Simulation summary

r²SCAN gives RaBiCuS3 in P4/nmm a volume of 25 Å³ per atom. HSEsol gives BaSrS2 in R-3m a volume of 29 Å³ per atom. r2SCAN+D4 predicts that AgS in C2/m has a volume of 21 Å³ per atom. Experimentally, MgCl2 (P-3m1) has a volume of 22.68 Å³/atom (diffraction). vdW-DF-cx predicts that MgCl2 (magnesium chloride) in Fm-3m has a volume of 21 Å³ per atom.